| crystal | space group | case | measured | functional | remark | calculated smallest direct gap [eV] |
|---|---|---|---|---|---|---|
| ferroelectric lithium metaniobate | - | started as Cc | smallest direct gap = 3.9 eV (single crystal, 298 K, direct transition) | HSE06@PBE | - | 5.483 |
| indium(II) telluride | - | nanosheet, on the lattice of InSe | - | PBE+D3(BJ) | - | 1.814 |
| LiBaAs | P$\bar{6}$m2 | - | - | GW (G0W0 from PBE) | - | 1.088 |
| MgZnW2O8 | P2 | +1% biaxial strain in the (001) plane | - | HSE06 | - | 4.345 |
| PbBi2TiO6 | R32 | at 6 GPa | - | GW (G0W0 from PBE) | - | 1.711 |
| ScBN$_{2}$ | Cm | +0.8% biaxial strain in the (100) plane | - | PBEsol | - | 0.423 |
| MoSTe | R3m | -2.4% biaxial strain in the (0001) plane, other dimensions held | - | HSE06@PBE | - | 1.750 |
| PbHgS$_{2}$ | P$\bar{4}$m2 | - | - | LDA | - | 0.868 |
| scandium orthotantalate | P2$_{1}$ | +1.5% biaxial strain in the (100) plane | - | HSE06 | - | 4.687 |
| Pb$_{4}$SSe$_{2}$Te | C2/m | - | - | PBE | - | 0.396 |
| Na$_{2}$Ba$_{6}$BiAsO$_{12}$ | R$\bar{3}$ | - | - | PBE0@PBE | - | 4.546 |
| WMoTe$_{4}$ | P$\bar{6}$m2 | +1% biaxial strain in the (0001) plane | - | LDA+SOC | - | 0.579 |
| titanium orthosilicate | P$\bar{3}$m1 | - | - | PBE | - | 3.276 |
| GaB$_{2}$N$_{2}$P | P3m1 | on the lattice of AlB2N2P | - | PBEsol | - | 0.814 |
| lead monosulfide | P6$_{3}$/mmc | - | PbS (rocksalt, Fm-3m): smallest direct gap = 0.41 eV (300 K) | GW (G0W0 from LDA) | - | 2.135 |
| gamma-HMnO$_{2}$ | - | - | - | mBJ | doubtful: the k-points may have missed a band edge, or a crossing of bands | 2.333 |
| wurtzite GaAs | P63mc | -1.5% biaxial strain in the (0001) plane | unstrained GaAs (sphalerite, F-43m): band gap = 1.42 eV (298 K) | HSE06 | - | 1.133 |
| CdPbSSe | R3m | -1% biaxial strain in the (10-10) plane | - | HSE06@PBE | - | 1.386 |
| PbFCl-type zirconium oxide sulfide | - | -0.75% biaxial strain in the (001) plane | - | HSE06@PBE | - | 1.822 |
| WMoO$_{6}$ | P4/mmm | - | - | SCAN | - | 0.475 |
| Sn$_{3}$GeSi$_{2}$N$_{8}$ | Pm | +1.5% biaxial strain in the (001) plane | - | HSE06@PBE | - | 2.715 |
| Sc$_{2}$GaAl$_{2}$Sb$_{5}$ | Imm2 | - | - | HSE06 | - | 1.298 |
| MgZn3S4 | Pm | +1.2% uniaxial strain along [010] | Zn0.75Mg0.25S (alloy, P63mc): band gap = 3.95 eV (film, 300 K, optical transmission) | RPBE | - | 2.384 |
| RbLiF$_{2}$ | C2/c | +2.4% uniaxial strain along [100] | - | HSE06@PBE | - | 8.585 |
| Ba3SrZr2Hf2O12 | I4mm | - | - | PBE | - | 3.318 |
| SnGe$_{2}$Te$_{3}$ | I4/mmm | - | - | HSE06@PBE | - | 0.379 |
| Na$_{2}$La$_{2}$Si$_{3}$O$_{10}$ | I4/mmm | -2.4% biaxial strain in the (001) plane | - | r2SCAN | - | 3.933 |
| LiAgClBr | P4/mmm | +2.4% biaxial strain in the (100) plane, other dimensions held | - | PBE0@PBE | - | 4.930 |
| lanthanum lutetium oxide | P3m1 | +3% biaxial strain in the (0001) plane | unstrained LaLuO3 (perovskite, Pnma): optical gap = 5.6 eV | HSE03 | - | 4.979 |
| plumbous chloride | Fm$\bar{3}$m | - | PbCl2 (orthorhombic, Pnma): band gap = 4.86 eV (5 K, from n=1 and n=2 excitons, assumed hydrogenic, exciton series) | PBE | - | 3.790 |
| Na$_{3}$AsP$_{2}$H$_{18}$ | P$\bar{3}$m1 | -1.5% biaxial strain in the (10-10) plane | - | HSE06 | - | 1.563 |
| KLaZr2O6 | Pmm2 | - | - | PBE | - | 3.521 |